Calculated properties

## LaYGe₂ in Amm2, #38
r²SCAN results
real permittivity ε′ at 633 nm: 9.1
imaginary part of the dielectric constant at a wavelength of 633 nm: 15

## Ga₂AlN₃ in Imm2, #44
GW (G₀W₀@r2SCAN) results
computed minimum direct band gap: 4.19 eV
QP weight at the VBM: 0.79
quasiparticle weight at the conduction band minimum: 0.82
computed SOC-corrected band gap: 4.19 eV
computed smallest direct gap including spin–orbit coupling (SOC): 4.19 eV
observed: Ga2AlN3 (alloy, P63mc): band gap = 4.09 eV (film, photoluminescence peak)

## P in P3̄m1, #164
r2SCAN+rVV10 results
electron DOS mass mde: 1.3 mₑ
electron effective density of states (Nc) at 300 K: 3.6e+19 per cm³
energy offset of the second conduction band from the first: 1.77 eV
hole eff. mass: 0.55 mₑ
hole DOS mass mdh: 2.1 mₑ
effective density of states in the valence band at 300 K: 7.7e+19 per cm³
observed: P (black phosphorus, Cmce): hole mass = 0.146 m_e (single crystal, cyclotron mass, field perpendicular to bc plane, 1.3-3.2 meV, cyclotron resonance)

## ScRu₆Ge₆ in P6/mmm, #191
r²SCAN results
first-neighbor distance r(Ge–Ge): 2.48 angstrom
first-neighbor distance r(Ru–Ge): 2.51 angstrom
first-neighbor distance r(Sc–Ge): 2.69 angstrom

## CaMg2Bi2 in P-3m1
r2SCAN+rVV10 shifted to the HSE06 gap results
refractive index extrapolated to infinite wavelength: 3.35
optical dielectric constant: 11.2
real part of the complex refractive index at 589 nm: 4.23
long-wavelength refractive-index anisotropy: 0.091
birefringence Δn at 589 nm: 0.155
photon energy at which the direct absorption coefficient reaches 1 μm⁻¹: 1.29 eV

## Ta₄SnGeC₂ in P6̄m2, #187
r²SCAN results
average Ta Bader charge: 1.44 e
average Sn Bader charge: -0.70 e
average Ge Bader charge: -1.00 e
average C Bader charge: -2.02 e

## MnV₂O₆ in C2/c, #15
r2SCAN+U results
net spin moment: 0.56 Bohr magnetons per atom

## Na₄Ra₃Sb₄ in Immm, #71
r2SCAN+rVV10 results
E_f: -0.91 eV/atom